Computed values

According to SevenNet-0 (machine-learned potential), GdB₁₂ (gadolinium dodecaboride) in Fm3̄m has a volume per atom of 8.2 Å³/atom.

When Ca3GeO (Pm-3m) is measured, the volume is 21.14 Å³/atom (diffraction). According to DFT (PBEsol), Ca₃GeO in Imma has a volume per atom of 20.4 Å³/atom.

When InSb (F-43m) is measured, the volume is 33.98 Å³/atom (diffraction). At the PET-OMat-S+D3(BJ) (machine-learned potential) level, wurtzite InSb in P63mc shows a volume per atom of 35.1 Å³/atom.

According to PET-OMAD-S (machine-learned potential), Au2SiPSb in Amm2 has a volume per atom of 21.1 Å³/atom.

According to PET-OMat-S (machine-learned potential), ScTaC₂ in R3̄m has a volume per atom of 11.8 Å³/atom.

According to SevenNet-0 (machine-learned potential), CoMnAs2 in Pmn21 has a volume per atom of 13.8 Å³/atom.

As measured, SnO2 (P42/mnm) has a volume of 11.92 Å³/atom (diffraction). According to DFT (PBEsol), α-PbO2-type tin(IV) oxide in Pbcn has a volume per atom of 12.2 Å³/atom.

At the DFT (PBE) level, ordered Ge₀.₅Sn₀.₂₅Si₀.₂₅O₂ in P1 shows a volume per atom of 18.6 Å³/atom.